{"formula": "KAlTe2", "sg": "#15", "xc": "SevenNet-l3i5 (machine-learned potential)", "volume per atom [Å3/atom]": 38.1}
{"formula": "BaGeAs2O8", "sg": "#12", "case": "biaxially strained by -0.5% in the (001) plane", "xc": "r2SCAN", "volume per atom [Å3/atom]": 13.9}
{"formula": "TaWMoP3", "sg": "#8", "xc": "HSE06", "average DOS within approximately ±0.2 eV of the Fermi level [states/eV per atom]": 0.417}
{"formula": "TaMo2Mn", "sg": "#71", "xc": "r2SCAN", "D_calc [g cm⁻³]": 11.85, "average nearest-neighbor distance ⟨dNN⟩ [angstrom]": 2.671, "a-axis lattice constant [angstrom]": 3.112, "b-axis lattice constant [angstrom]": 4.366, "unit cell dimension c [angstrom]": 8.824, "mean distance between the molybdenum site and the 14 closest atoms [angstrom]": 2.869}
{"formula": "Na2MoBr6", "sg": "R-3", "case": "-3% uniaxial strain along [11-20]", "xc": "HISS", "magnetic moment per atom [μ_B/atom]": 0.22}
{"formula": "SrPdAg4", "sg": "P-6m2", "case": "-3% biaxial strain in the (10-10) plane", "xc": "r2SCAN", "average DOS within approximately ±0.2 eV of the Fermi level [states/eV per atom]": 0.269, "E_strained − E_unstrained [meV atom⁻¹]": 17.20, "mean in-plane stress (negative in compression) [GPa]": -4.356}
{"formula": "V2Pd5Rh", "sg": "#139", "xc": "SevenNet-l3i5 (machine-learned potential)", "elastic modulus C44 [GPa]": 98.49, "ν_VRH": 0.331, "longitudinal sound velocity vl (polycrystalline) [km s⁻¹]": 5.329, "transverse sound velocity vt of the polycrystalline aggregate [km s⁻¹]": 2.681, "θD from elastic constants [K]": 365.5}
{"formula": "fct FePt", "xc": "HSE06", "volume per atom [Å3/atom]": 14.2, "observed": "volume = 13.80 Å³/atom (diffraction)"}
{"formula": "InGa2Al3P6", "sg": "P-4m2", "case": "at 1.5 GPa", "xc": "PBEsol+D3", "volume per atom [Å3/atom]": 20.6}
{"formula": "MnFe2Co3", "sg": "#123", "xc": "PBEsol+SOC", "magnetic moment per atom [μ_B/atom]": 2.26}
{"formula": "W3Ge4", "sg": "I4/mmm", "xc": "SevenNet-0 (machine-learned potential)", "formation enthalpy [eV atom⁻¹]": 0.01}
{"formula": "LuO3", "sg": "#63", "case": "biaxially strained by -2% in the (001) plane", "xc": "r2SCAN", "remark": "without LO-TO splitting", "highest optical phonon frequency at Γ [cm^-1]": 1200}
{"formula": "AgRbK2OI2", "sg": "#107", "xc": "PET-MAD-S 1.6 (machine-learned potential)", "lowest zone-center optical phonon frequency (negative if imaginary) [cm^-1]": 14.72}
{"formula": "α-N", "sg": "#205", "xc": "HSE06+D3", "calculated direct band gap [eV]": 9.608, "observed": "N2 (Pa-3): optical gap = 8.5 eV (film, 6 K, VUV absorption)"}
{"formula": "Ga4AlN2Sb3", "sg": "#160", "xc": "PBEsol", "average DOS within approximately ±0.2 eV of the Fermi level [states/eV per atom]": 0.310}
{"formula": "Mg3Nb2O8", "sg": "#12", "case": "-1.5% axial strain in the [001] direction", "xc": "r2SCAN", "volume per atom [Å3/atom]": 11.7}
{"formula": "InGaP2", "sg": "Pmn21", "xc": "rev-vdW-DF2", "calculated energy gap [eV]": 0.85, "observed": "Ga0.5In0.5P (alloy, F-43m): band gap = 1.85 eV (direct)"}
{"formula": "Sr3Al2As4", "sg": "#15", "xc": "PBEsol", "remark": "doubtful", "static εr": 17.6}
{"formula": "LiTaOsSi", "sg": "#216", "xc": "MS2", "harmonic average of the effective mass of holes over crystal directions [m_e]": 0.500}
{"formula": "CaGa2Te4", "sg": "#66", "xc": "PET-OMat-S (machine-learned potential)", "volume per atom [Å3/atom]": 32.3}
{"formula": "MgCd3S4", "sg": "#156", "xc": "LDA", "remark": "without LO-TO splitting", "highest optical phonon frequency at Γ [cm^-1]": 364}
{"formula": "Tl2SnTe", "sg": "I-42d", "xc": "HSE06", "volume per atom [Å3/atom]": 39.1}
{"formula": "MgGa2S2Te2", "sg": "#5", "xc": "PBEsol", "static εr": 10.8}
{"formula": "MnAu2", "sg": "Immm", "xc": "r2SCAN", "D_calc [g cm⁻³]": 14.85, "average nearest-neighbor distance ⟨dNN⟩ [angstrom]": 2.777, "a-axis lattice constant [angstrom]": 3.388, "b-axis lattice constant [angstrom]": 3.392, "unit cell dimension c [angstrom]": 8.738, "mean distance between the gold site and the 12 closest atoms [angstrom]": 2.925, "observed": "MnAu2 (body-centred tetragonal, I4/mmm): density = 15.33 g/cm³ (powder, Debye-Scherrer X-ray diffraction)"}